First-principles data

We ran r2SCAN+rVV10 on La4Bi3Se [P2/c] and found that its formation enthalpy is -1.53 eV/atom.

We ran r2SCAN on Ag7ZnAl4 [C2/m] and found that its formation enthalpy is -0.02 eV/atom.

When PdGeTe [P213] is calculated with r2SCAN, the formation enthalpy is -0.29 eV/atom.

When Sb2C4O5F12 [C2/c] is calculated with r2SCAN+rVV10, the formation enthalpy is -1.82 eV/atom.

We ran r2SCAN on Cu3Mo2O10 [P21/c] and found that its formation enthalpy is -1.36 eV/atom.

As measured, MgZn2 (P63/mmc) has a formation enthalpy of -32.7 kJ/mol (298 K, tin solution calorimetry). We ran r2SCAN on eta-MgZn2 and found that its formation enthalpy is -0.17 eV/atom.

We ran r2SCAN+rVV10 on C11H11BF2O3S [P-1] and found that its formation enthalpy is -0.55 eV/atom.

When ScTa2Ru3 [P4/mmm] is calculated with r2SCAN, the formation enthalpy is -0.57 eV/atom.

We ran r2SCAN on LaPdSi3 [I4mm] and found that its formation enthalpy is -0.73 eV/atom.

When La2MgMnO6 [R-3] is calculated with r2SCAN+U, the formation enthalpy is -3.20 eV/atom.

When manganese(III) chloride (MnCl3) [C2/c] is calculated with r2SCAN+U+rVV10, the formation enthalpy is -1.25 eV/atom.

When TlTbW2O8 [C2/c] is calculated with r2SCAN, the formation enthalpy is -2.60 eV/atom.

When Ba4GeAs4 [P-43n] is calculated with r2SCAN+rVV10, the formation enthalpy is -1.21 eV/atom.

We ran r2SCAN+U on MgVAs2O7 [P21/c] and found that its formation enthalpy is -1.99 eV/atom.

We ran r2SCAN+rVV10 on La6SbP2S3 [C2/m] and found that its formation enthalpy is -2.10 eV/atom.

We ran r2SCAN on Ba2SrMoO6 [P21/c] and found that its formation enthalpy is -2.87 eV/atom.

We ran r2SCAN on Rh2CoGa [P4/mmm] and found that its formation enthalpy is -0.34 eV/atom.

When CaRu2AsP [I4mm] is calculated with r2SCAN, the formation enthalpy is -0.89 eV/atom.

We ran r2SCAN+rVV10 on Ba3OS2 [C2/c] and found that its formation enthalpy is -2.47 eV/atom.

We ran r2SCAN on Ba2CuUO6 [I4/mmm] and found that its formation enthalpy is -2.83 eV/atom.

When SrLuSi4N7 [P63mc] is calculated with r2SCAN, the formation enthalpy is -1.49 eV/atom.

When Y9AlGe3S21 [R3] is calculated with r2SCAN, the formation enthalpy is -1.80 eV/atom.

When Hf8C4N3 [C2/m] is calculated with r2SCAN, the formation enthalpy is -1.42 eV/atom.

We ran r2SCAN on PdCuGa [P3m1] and found that its formation enthalpy is -0.35 eV/atom.